vdW-DF-C09 predicts that AgCuIn2Bi2 (space group F222) (remark: without LO-TO splitting) has a highest zone-center phonon frequency of 158 cm-1.

PBEsol gives AuPd2Pt (space group No. 123) (constrained to the Pd2CoAu lattice) (remark: without LO-TO splitting) a highest zone-center phonon frequency of 242 cm-1.

HISS predicts that MnO3Si (space group No. 148) ((0001) plane strained biaxially by +1.6%, remaining dimensions unchanged) (remark: without LO-TO splitting) has a highest zone-center phonon frequency of 809 cm-1.

r²SCAN predicts that rock-salt InAs (space group Fm-3m) (-3% uniaxial strain along [110]) (remark: without LO-TO splitting) has a highest zone-center phonon frequency of 126 cm-1. Measurements on unstrained InAs (zinc blende, F-43m) find a highest zone-centre phonon of 218.7 cm⁻¹ (300 K, micro-Raman backscattering).

MACE-MPA-0 (machine-learned potential) gives BaSi2 (space group No. 212) (-1% equibiaxial strain in (111)) (remark: without LO-TO splitting) a highest zone-center phonon frequency of 319 cm-1. In experiments on BaSi2 (orthorhombic, Pnma), the highest zone-centre phonon is 486 cm⁻¹ (film, Raman microscopy).

r²SCAN predicts that BIn3N2P2 (space group No. 115) (-1.5% equibiaxial strain in (001)) (remark: without LO-TO splitting) has a highest zone-center phonon frequency of 655 cm-1.

r²SCAN predicts that Mg3OSn (space group No. 221) (constrained to the Mg3GeO lattice) (remark: without LO-TO splitting) has a highest zone-center phonon frequency of 429 cm-1.

PET-OMat-S (machine-learned potential) gives AuPdRhZr (space group No. 47) (remark: without LO-TO splitting) a highest zone-center phonon frequency of 189 cm-1.

MACE-MPA-0 (machine-learned potential) predicts that Al6Si5 (space group No. 167) (constrained to the Al6Ge5 lattice) (remark: without LO-TO splitting) has a highest zone-center phonon frequency of 319 cm-1.

PET-OMat-S (machine-learned potential) predicts that HgPb4Se3Te2 (space group No. 160) (remark: without LO-TO splitting) has a highest zone-center phonon frequency of 139 cm-1.

MACE-MPA-0 (machine-learned potential) predicts that AsGaIn2N2 (space group No. 156) ([1-100]–[11-20] shear strain: +4.5%) (remark: without LO-TO splitting) has a highest zone-center phonon frequency of 536 cm-1.

PET-MAD-S 1.6 (machine-learned potential) predicts that Li2MgCdBiSb (space group Pmm2) (+1.8% shear strain between [001] and [100]) (remark: without LO-TO splitting) has a highest zone-center phonon frequency of 312 cm-1.

HSE06 gives CaF6LiZn (space group No. 149) (constrained to the LiSrZnF6 lattice) (remark: without LO-TO splitting) a highest zone-center phonon frequency of 407 cm-1.

HSE06 gives CaLaRh2 (space group No. 225) (remark: without LO-TO splitting) a highest zone-center phonon frequency of 208 cm-1.

vdW-DF3-opt1 predicts that NiAs-type STi (-2.4% equibiaxial strain in (10-10)) (remark: without LO-TO splitting) has a highest zone-center phonon frequency of 379 cm-1.

PBEsol gives AlSc2Zn (space group No. 123) ((110) plane strained biaxially by +3%, remaining dimensions unchanged) (remark: without LO-TO splitting) a highest zone-center phonon frequency of 256 cm-1.

r²SCAN predicts that Ba6S2Se3Te (space group No. 12) (-2% equibiaxial strain in (001)) (remark: without LO-TO splitting) has a highest zone-center phonon frequency of 189 cm-1.

PBEsol gives BFe (space group No. 63) ((001) plane strained biaxially by +2.4%, remaining dimensions unchanged) (remark: without LO-TO splitting) a highest zone-center phonon frequency of 731 cm-1.

r²SCAN predicts that La2O3 (space group No. 148) (remark: without LO-TO splitting) has a highest zone-center phonon frequency of 542 cm-1. Measurements on La2O3 (P-3m1) find a highest zone-centre phonon of 408 cm⁻¹ (single crystal, Raman spectroscopy).

r²SCAN gives MgCd2S3 (space group Immm) (remark: without LO-TO splitting) a highest zone-center phonon frequency of 262 cm-1.

HSE06 predicts that C2TiW2 (space group No. 71) (remark: without LO-TO splitting) has a highest zone-center phonon frequency of 730 cm-1.

PBEsol gives CdSnSeO6 (space group P312) (remark: without LO-TO splitting) a highest zone-center phonon frequency of 650 cm-1.

r²SCAN predicts that Ge2N8Si3Sn (space group No. 166) (remark: without LO-TO splitting) has a highest zone-center phonon frequency of 895 cm-1.

PBEsol predicts that CSiZr2 (space group No. 194) (remark: without LO-TO splitting) has a highest zone-center phonon frequency of 566 cm-1.

GFN1-xTB (tight binding) gives 3C-SiC (space group F-43m) (+1% biaxial strain in the (111) plane, other dimensions held) (remark: without LO-TO splitting) a highest zone-center phonon frequency of 674 cm-1. Experimentally, unstrained SiC (3C (zinc blende), F-43m) has a highest zone-centre phonon of 797.5 cm⁻¹ (292 K, FTIR reflectance).

SevenNet-0 (machine-learned potential) predicts that Cs2F6GaRb (space group No. 148) (remark: without LO-TO splitting) has a highest zone-center phonon frequency of 482 cm-1.

HSE06 predicts that AgTeF6 (space group Fm-3m) (+2.4% biaxial strain in the (111) plane, other dimensions held) (remark: without LO-TO splitting) has a highest zone-center phonon frequency of 498 cm-1.

r²SCAN predicts that C3Zn2 (space group No. 12) (remark: without LO-TO splitting) has a highest zone-center phonon frequency of 1755 cm-1.

rVV10 predicts that HfS3TeZr (space group No. 156) (remark: without LO-TO splitting) has a highest zone-center phonon frequency of 312 cm-1.

SevenNet-0 (machine-learned potential) gives KO3P (space group No. 160) (remark: without LO-TO splitting) a highest zone-center phonon frequency of 1178 cm-1.

HSE06 gives Cd2MgS2Te (space group No. 119) (remark: without LO-TO splitting) a highest zone-center phonon frequency of 323 cm-1.

HSE06 predicts that Mo4NbZr (space group No. 164) (remark: without LO-TO splitting) has a highest zone-center phonon frequency of 272 cm-1.